Calculated properties

Compound, Symmetry, System, Functional, Remark, Result, lab value
Sc4Se3S, R-3m, -, r2SCAN, -, modulus of rigidity (G) 48 GPa; tensile modulus 123 GPa, -
Cd2CP2O6Cl2·5H2O, "P-1, #2", -, r2SCAN+rVV10, -, atomic volume 11 Å^3/atom, "volume = 11.21 Å³/atom (120 K, diffraction)"
Ge5 Sc1 V5, "C2/m, #12", -, r2SCAN, -, modulus of rigidity (G) 97 GPa; tensile modulus 230 GPa, -
HfZrTi2P2, I4mm, (112) surface, r2SCAN, -, specific surface energy 1.9 J/m2, -
Ge1 Na3 Te3, "P2_1/c, #14", -, r2SCANh, -, net magnetic moment μ 0.0 μ_B/atom, -
Rb2Sb3Te6, C2/m, -, "r2SCAN+rVV10, from the Fermi surface", -, average plasma frequency 1.95 eV, -
O6 Rb8 Sn1, "P6_3cm, #185", -, r2SCAN, -, net magnetic moment μ 0.0 μ_B/atom, -
CsCl-type VFe, -, -, r2SCAN, -, formation energy from the elements -0.1 eV/atom, -
Cl1 O2 Pb1 Sb1, "Cmcm, #63", -, "AMSET without the carriers' screening of phonons (r2SCAN's bands fitted to HSE06's, with spin-orbit coupling)", -, "Fröhlich scattering fraction for holes in the impurity-free crystal at 600 K 99 %; p-type power factor anisotropy at 600 K (AMSET, best-axis peak over worst-axis value at the same doping) 3.0; maximum p-type power factor along the best axis at 600 K from AMSET 3.8 μW/(cm K²); AMSET electrical conductivity at 600 K for a hole concentration of 10¹⁹ cm⁻³ 3 S/cm; μh (p = 10¹⁹ cm⁻³, 600 K, AMSET) 2 cm2/V·s", -
Ag2 S3 Se1 Si1 Zn1, "Cm, #8", -, DD-RSH-CAM with spin-orbit coupling, -, calculated band gap 2.5 eV, -
O7 W2 Y2, "C2/m, #12", -, "Meep, on r2SCAN+U with the gap of HSE06", -, 365 nm extinction ratio as a wire-grid polarizer 1.1 dB; WGP transmittance at 365 nm 94 %, -
Ba1 Bi1 Gd1 O6 Sr1, "P-1, #2", -, Boltzmann equation in r2SCAN, -, "Wigner coherence term as a fraction of the total lattice thermal conductivity at room temperature (r2SCAN, Boltzmann transport) 21.58 %; average phonon broadening relative to mode frequency at room temperature from the BTE with the r2SCAN functional 4.02 %", -
Bi4GeTe7, P-3m1, -, r2SCAN+D4, -, density 7.36 g/cm3; signed distance to the hull of all other phases (positive above) 15 meV/atom, density = 7.61 g/cm³ (hexagonal)
Na1 O4 V2, "Pmmn, #59", -, r2SCAN+U, the magnetic order is undecided, net magnetic moment μ 0.4 μ_B/atom, -
F6 Mg1 Ni1, "R-3, #148", -, r2SCAN+U, -, density 3.73 g/cm3; signed distance to the hull of all other phases (positive above) -45 meV/atom, -
Bi1 In2 Pu1, "P4/mmm, #123", -, "Meep, on r2SCAN", -, 365 nm extinction ratio as a wire-grid polarizer 27.4 dB; WGP transmittance at 365 nm 69 %, -
In3 N2 Sc7, "I4/mmm, #139", "temperature: 300, mass of: In, mass: 45.0", "Boltzmann equation in the hybrid HSE06, with In's mass set to 45", "without scattering by electrons; metallic, and in good metals electrons carry most of the heat; the lattice part leaves out scattering by electrons, so may be too high", "average κL at room temperature (HSE06 BTE, one element's mass modified) 12.90 W/(m K); largest principal value of the HSE06 BTE lattice thermal conductivity tensor at room temperature after mass substitution on one element 17.23 W/(m K); HSE06 Boltzmann-transport lattice thermal conductivity κl along the poorest-conducting direction at room temperature after mass substitution on one element 4.23 W/(m K); κph along the most conductive direction divided by κph along the least conductive at room temperature (Peierls–Boltzmann equation, HSE06, one element's mass artificially changed) 4.07; directionally averaged lattice thermal conductivity of the isotopically pure crystal at room temperature from the Boltzmann transport equation using HSE06, with an altered atomic mass for one element 12.92 W/(m K); a-axis lattice thermal conductivity at room temperature (BTE, HSE06, atomic mass of one element modified) 17.23 W/(m K)", -
Sb1 Sc5 Se5, "C2/m, #12", -, "the bands' velocities (r2SCAN, with PBEsol's spin-orbit correction)", -, r2SCAN plasma energy including any spin-orbit correction 3.30 eV, -
F5 K2 Na1 O1 V1, "I4mm, #107", -, Boltzmann equation in r2SCAN+U, -, "mean relative phonon linewidth at room temperature (BTE, r2SCAN+U) 19.77 %", -
B2 Mo2 Zr1, "P4/mbm, #127", -, r2SCAN, -, modulus of rigidity (G) 159 GPa; tensile modulus 390 GPa, -
strontium yttrium niobate, "P2_1/c, #14", -, an optimally tuned hybrid (PBE-based), -, SR exact-exchange weight from optimal tuning 24.7 %; WF spread Ω for the orbital used to tune the hybrid 1.28 Å², -
Cs1 Nb1 O6 U1, "P2_1/c, #14", -, r2SCAN, -, atomic volume 19 Å^3/atom, volume = 18.50 Å³/atom (diffraction)
magnesium orthovanadate, "Cmce, #64", -, Boltzmann equation in r2SCAN, -, "Wigner coherence term as a fraction of the total lattice thermal conductivity at 600 K (r2SCAN, Boltzmann transport) 17.97 %; κL anisotropy (max/min) at 600 K from the r²SCAN phonon BTE 1.21; lattice thermal conductivity along the least conductive direction at 600 K (BTE, r2SCAN) 4.33 W/(m K); average phonon broadening relative to mode frequency at 600 K from the BTE with the r2SCAN functional 3.32 %; average κL (r2SCAN, 600 K) 4.76 W/(m K)", -
rubidium monogermanide, "I4_1/acd, #142", -, "strained cells' levels (r2SCAN, without spin-orbit coupling)", -, DP constant for holes 0.9 eV, -
AgGa3As2Se2, P-4m2, -, Boltzmann equation in r2SCAN+rVV10, -, "relative coherence contribution to the lattice thermal conductivity at room temperature (dispersion-corrected r2SCAN) 5.38 %; κL anisotropy (max/min) at room temperature from the r²SCAN phonon BTE 3.53; lattice thermal conductivity along the least conductive direction at room temperature (BTE, r2SCAN) 0.85 W/(m K); mean phonon Γ/ω (r2SCAN+vdW, 300 K) 3.0 %; orientation-averaged phonon thermal conductivity at room temperature from r²SCAN Boltzmann transport calculations 2.29 W/(m K)", -
Cd1 Mg1 Te2, "P-4m2, #115", -, r2SCAN+rVV10, -, atomic volume 34 Å^3/atom, -
ditantalum pentoxide, "C2, #5", -, r2SCAN, -, net magnetic moment μ 0.0 μ_B/atom, -
Cu2 Se5 Sr2 Zr1, "C2/m, #12", "gap: HSE06, wavelength: 589, thickness: 500", "r2SCAN with independent particles and HSE06's gap, where absorption reaches 1 per μm", "by direct transitions alone, 0.24 eV above the indirect gap", threshold energy hν for an absorption coefficient of 1 per micron 0.90 eV, -
Be2 Hg1 Zr2, "P4/mbm, #127", -, r2SCAN, -, formation energy from the elements -0.3 eV/atom, -
olivine-type Mg2SiSe4, -, -, r2SCAN+rVV10, -, density 4.03 g/cm3; signed distance to the hull of all other phases (positive above) -26 meV/atom; cohesive energy (E_coh) 3.84 eV/atom, -
wulfenite (lead molybdenum oxide), "I4_1/a, #88", -, HSE06, -, calculated smallest valence-to-conduction band separation at the same k-point 3.76 eV, -
Mn5Si3-type Zr5Si3, "P6_3/mcm, #193", -, anisotropic Eliashberg theory in r2SCAN, -, "anisotropic Migdal–Eliashberg critical temperature Tc (r²SCAN, SOC-corrected where applicable) 0.0 K", -